Calculated properties

crystal  space group  system  experiment  method  result
CuAgSb₂O₄  P1  -  -  HSE06  calculated direct gap E_g,dir 2.669 eV
LuScCu₂O₂Se₂  P4mm  -  -  RS-DDH  calculated direct gap E_g,dir 2.061 eV; median optical transition energy E_med 6.052 eV
ScInAl2N4  Cmmm  at 1.5 GPa  -  SCAN+rVV10  calculated direct gap E_g,dir 3.084 eV
ScInAl2O6  Cm  on the lattice of InGaAl2O6  -  HSE06  calculated direct gap E_g,dir 4.712 eV
Ga₄AlAs₅  I4̄  -  Al0.2Ga0.8As (alloy, F-43m): band gap = 1.76 eV (film, low temperature, -400 mV bias, photocurrent onset)  SCAN  calculated direct gap E_g,dir 1.129 eV
C₂H₂N₂O  Pnma  at 2 GPa  -  GW (G0W0 from HSE06)  calculated direct gap E_g,dir 7.493 eV
AsSe  C2/c  at 4.5 GPa  -  HSE06+D3(BJ)  calculated direct gap E_g,dir 1.416 eV
PbZn₃Te₄  I4̄2m  -  -  HSE06  calculated direct gap E_g,dir 2.032 eV
KLaTi₂O₆  Amm2  on the lattice of KLaZr2O6  -  HSEsol  calculated direct gap E_g,dir 4.428 eV
Rb₃ReO₄  Imm2  -  -  TASK  calculated direct gap E_g,dir 2.612 eV
Al6Se5S  P3m1  -3% biaxial strain in the (0001) plane  -  HSE06+D3  calculated direct gap E_g,dir 3.254 eV; hole effective mass m_h* harmonically averaged over directions 0.684 m0; energy relative to the unstrained structure 18.27 meV per atom; ⟨σ_∥⟩ (tension positive) -4.054 GPa
Ag₃AsO₄  R3c  -0.5% uniaxial strain along [11-20]  unstrained Ag3AsO4 (P-43n): band gap = 1.6 eV (powder)  CAM-B3LYP  calculated direct gap E_g,dir 4.623 eV